First-principles data

B5N2P2Sb in R3m | AM05 (remark: doubtful) | D(E) averaged from about 0.2 eV below to about 0.2 eV above EF 0.139 states/eV per atom
Ni2CuSn in #139, +1% biaxial strain in the (001) plane | PBEsol+DMFT | calculated band gap 0.00 eV
LiAlS2 in P-3m1 | DFT (PBEsol) (remark: without LO-TO splitting) | highest Γ-point phonon frequency 493 cm^-1
L10 IrMn in #123, +0.75% uniaxial strain along [001] | DFT-LDA | D(E) averaged from about 0.4 eV below to about 0.4 eV above EF 1.093 states/eV per atom | maximum local spin moment 2.218 Bohr magnetons
TaIrGe in F-43m | DFT (r2SCAN) | a 5.987 Å | ρ 13.79 g/cm^3 | mean nearest-neighbor separation 2.593 Å | shortest Ta–X distance (X in the first shell) 2.593 Å | largest Ta–ligand distance in the first coordination shell 2.593 Å [measured: a = 5.966 Å (cubic half-Heusler (LiAlSi-type), powder XRD)]
InNiSn in #216 | hybrid DFT (HSE06) | bulk modulus K 94 GPa
NaGaIn2F6 in #166 | PET-MAD-S 1.6 (machine-learned potential) | cell volume per atom 14.9 A^3/atom
CdHgZn2Te4 in #160 | SevenNet-0 (machine-learned potential) | lowest zone-center optical phonon frequency (negative if imaginary) 20.81 cm^-1
Mn2Fe2PdPt in P2/m | vdW-DF-cx (remark: not the ground state) | D(E) averaged from about 0.2 eV below to about 0.2 eV above EF 0.925 states/eV per atom | degree of spin polarisation around EF -27.32 % | maximum local spin moment 3.392 Bohr magnetons
δ-Pd2Al3 in #164 | MACE-MPA-0 (machine-learned potential) | ΔHf -0.75 eV/atom
MgPb4Te3SSe in #8 | DFT (PBEsol) | harmonic average of the effective mass of holes over crystal directions 0.147 mₑ | shear modulus (VRH average) 24.42 GPa | isotropic Young's modulus in the Voigt–Reuss–Hill (VRH) scheme 62.64 GPa | ω_max(Γ) of the simulation cell 193.6 cm^-1 | mixing enthalpy with respect to C2/m MgPb4S4Se and C2/m MgPb4Te4Se 17.81 meV/atom | Poisson's ratio (Voigt–Reuss–Hill average) 0.282
BaZnOTe in P3m1 | DFT (PBEsol) | elastic stiffness c13 30.05 GPa | elastic stiffness c33 54.86 GPa | elastic stiffness c44 19.68 GPa | Poisson's ratio (Voigt–Reuss–Hill average) 0.318 | polycrystalline longitudinal elastic wave velocity vl 3.582 km s⁻¹ | polycrystalline transverse sound velocity 1.852 km s⁻¹
In3Al2P4Sb in #160, +4.5% biaxial strain in the (0001) plane | r2SCAN+rVV10 | cell volume per atom 26.6 A^3/atom
PbGe3Se2Te2 in Cm | DFT (r2SCAN) | lowest zone-center optical phonon frequency (negative if imaginary) 47.28 cm^-1
Al4NPAs2 in Amm2, on the lattice of Ga4NPAs2 | PET-MAD-S 1.6 (machine-learned potential) | lowest zone-center optical phonon frequency (negative if imaginary) 92.62 cm^-1
InGeGaTe3 in #107, +2% biaxial strain in the (100) plane | DFT (r2SCAN) | cell volume per atom 28.9 A^3/atom
NiAs-type PtSn in #194, +0.8% biaxial strain in the (11-20) plane | PET-OMAD-S (machine-learned potential) | lowest zone-center optical phonon frequency (negative if imaginary) 78.22 cm^-1
LiC2O2 in #12, -1% biaxial strain in the (010) plane | hybrid DFT (HSE06) | largest O–ligand distance in the first coordination shell 1.249 Å | out-of-plane strain ε⊥ for the (010) orientation 0.507 %
Cd5Ag in #187 | DFT (PBEsol) | elastic stiffness c44 30.73 GPa | orientationally averaged unscreened plasma frequency 7.094 eV | ħω_p,ab 7.147 eV | free-carrier plasma energy in the c direction 6.987 eV | ρ0λ averaged over transport directions 13.55 10⁻¹⁶ Ω m² | ρ0λ within the basal plane 12.65 10⁻¹⁶ Ω m²
BaScZn4 in #47 | DFT (r2SCAN) | θD from elastic constants 241.3 K
Li3InAl2Te6 in I-4 | DD-r2SCANH | calculated smallest direct gap 3.203 eV
AlGa3P2Bi2 in #5 | DFT (PBEsol) | shear modulus (VRH average) 34.15 GPa | isotropic Young's modulus in the Voigt–Reuss–Hill (VRH) scheme 86.08 GPa | ω_max(Γ) of the simulation cell 414.8 cm^-1 | mixing enthalpy with respect to I-42d Al2PBi and I-42d Ga2PBi 2.908 meV/atom | Poisson's ratio (Voigt–Reuss–Hill average) 0.260 | polycrystalline longitudinal elastic wave velocity vl 4.225 km s⁻¹
Zr4GaN3 in #221 | DFT (PBEsol) | calculated band gap 0.00 eV
RbIBr2 in #194, on the lattice of KIBr2 | DFT (r2SCAN) | relative permittivity εr (electronic contribution, averaged over directions) 2.874 | n∞ (orientational average) 1.695 | birefringence (ne − no) 0.602
TiMo3S6Te2 in #156, -1.5% biaxial strain in the (0001) plane | DFT (r2SCAN) | D(E) averaged from about 0.4 eV below to about 0.4 eV above EF 0.156 states/eV per atom
AgIr2Cu in #123 | hybrid DFT (HSE06) | D(E) averaged from about 0.2 eV below to about 0.2 eV above EF 1.155 states/eV per atom | avg. Fermi velocity vF 4.130 10⁵ m/s | elastic stiffness c11 193.9 GPa | elastic stiffness c12 345.1 GPa | elastic stiffness c13 172.3 GPa | elastic stiffness c33 213.9 GPa
TiCoSi in #189 | DFT (PBEsol) | ρph(300 K) in the ab plane 154.8 micro-ohm cm | phonon-limited resistivity along the c axis at 300 K 56.49 micro-ohm cm | EPC constant λ 0.421 | mean free path of electrons at 300 K 2.033 nm
In5AlP2As4 in #146 | DFT (PBEsol) | cell volume per atom 26.2 A^3/atom
TaVTi4Ga2 in #139, -2% biaxial strain in the (001) plane | r2SCAN+SOC | magnetic moment per atom 0.06 μB/atom
Pt2Se2ClF3 in #1 | rVV10 | cell volume per atom 18.7 A^3/atom
ZrTi2O6 in #8, at 2.5 GPa | hybrid DFT (HSE06) | calculated smallest direct gap 4.764 eV
NaSeO4 in #2 | DFT (PBEsol) | static dielectric constant 6.3